Calculated properties

We ran PET-OMat-S (machine-learned potential) on A15 Nb3Pt (+1% uniaxial strain along [110]) and found that its volume is 18 Å³ per atom. As measured, unstrained Nb3Pt (Pm-3n) has a volume of 16.96 Å³/atom (diffraction).